First-principles data

Experiment gives CdSnO3 (Pnma) an optical gap of 3.0 eV (at an unstated temperature). LDA+U gives CdSnO3 (space group C2/m) a computed energy gap of 0.81 eV. Measurements on CsBr (Pm-3m) find a band gap of 7.3 eV. GGA-PBEsol gives rock-salt CsBr (space group Fm-3m) a computed energy gap of 4.34 eV. mBJ gives CSiO4 (space group I41md) (-1.2% uniaxial strain along [110]) a computed energy gap of 6.71 eV. DFT-LDA gives BAlAsN (space group No. 156) a computed energy gap of 0.51 eV. Experimentally, SiC (6H, P63mc) has a band gap of 2.9 eV (298 K). r²SCAN predicts that 19H-carborundum has a computed energy gap of 2.35 eV. HSE06@PBE predicts that CdZn₃S₂Se₂ (space group No. 156) (under 8 GPa) has a computed energy gap of 1.87 eV. PBE0 predicts that ordered Sn₀.₅Ge₀.₂₅Si₀.₂₅ (space group No. 115) (ε_[110] = +1%, uniaxial) has a computed energy gap of 1.17 eV. As measured, unstrained Ru7B3 (P63mc) has a band gap of 0 eV (a metal, no gap). r²SCAN predicts that Ru₇B₃ (space group No. 186) (biaxially strained by +1% in the (101̄0) plane) has a computed energy gap of 0.00 eV. In experiments on MgCl2 (R-3m), the band gap is 9.2 eV. PBEsol+D3 gives beta-MgCl2 (space group P-3m1) a computed energy gap of 5.51 eV. HSE06@PBE predicts that BiAlO₃ (space group No. 160) (under 7.5 GPa) has a computed energy gap of 3.81 eV. PBE0@PBE predicts that GeSi₂O₆ (space group No. 21) (under 6 GPa) has a computed energy gap of 7.55 eV. GGA-PBEsol predicts that ordered Hf₀.₇₅Zr₀.₂₅ (space group No. 25) (biaxially strained by -2.4% in the (010) plane) has a computed energy gap of 0.00 eV.